Within HSE06@PBE, tetragonal KNbO3 (+0.75% equibiaxial strain in (001)) is found to have a computed smallest direct gap of 4.200 eV.
Within MACE-MPA-0+D3(BJ) (machine-learned potential), trigonal Br9Cs3Sb2 (+2% strain along the [1-100] axis, no transverse cell relaxation) (remark: without LO-TO splitting) is found to have a highest phonon wavenumber at q = 0 (without LO–TO splitting) of 212 cm-1. Experimentally, unstrained Br9Cs3Sb2 (layered vacancy-ordered perovskite, P-3m1) has a highest zone-centre phonon of 210 cm⁻¹ (powder, 300 K, Raman spectroscopy).
tetragonal Mo2NSi [P4/mmm, no. 123] was studied in PET-OMat-S (machine-learned potential) (remark: without LO-TO splitting), where its highest phonon wavenumber at q = 0 (without LO–TO splitting) equals 491 cm-1.
orthorhombic ordered W0.5Mo0.5O3 [Pmm2, no. 25] (-2.4% equibiaxial strain in (001)) was studied in DFT-PBE, where its atomic volume equals 14.4 Å³/atom.
LiAgTa2O6 [R32] was studied in DFT-PBE (remark: doubtful), where its directionally averaged hole effective mass (harmonic mean) equals 1.853 mₑ.
TaMoNbWN4 [Pmm2] (+3% shear strain between [100] and [010]) was studied in DFT-r2SCAN, where its mean NN distance equals 2.175 angstrom, its d_min(Nb–first shell) equals 2.198 angstrom and its maximum first-shell bond length around niobium equals 2.254 angstrom.
Within MACE-MPA-0 (machine-learned potential), OsSi [Pm-3m] (+3% shear strain between [110] and [001]) is found to have an energy relative to the unstrained structure of 2.421 meV/atom and a shear stress component of 2.032 GPa.
monoclinic CoNi2PtSi4 [Pm, no. 6] was studied in GFN1-xTB (tight binding) (remark: doubtful: it relaxed to a cell whose proportions differ from the given one's by over 8%), where its bulk modulus K equals 124 GPa.